Compound & Space group & Case & Method & Result & lab value \\
\hline
PbSeO$_3$(001) surface & P2$_1$/m & 19.2 Å thick film & PBE & nearest-neighbor distance averaged over all atoms 1.884 Å; film thickness measured between the outermost atomic centers 17.58 Å; closest atom–atom distance 1.681 Å & - \\
In$_3$PAs$_2$(110) surface & C222$_1$ & 11.4 Å thick film & HSEsol & calculated E$_g$ 1.50 eV & bulk In3PAs2 (alloy, F-43m): band gap = 0.7 eV (0 K, transmission edge and photoluminescence) \\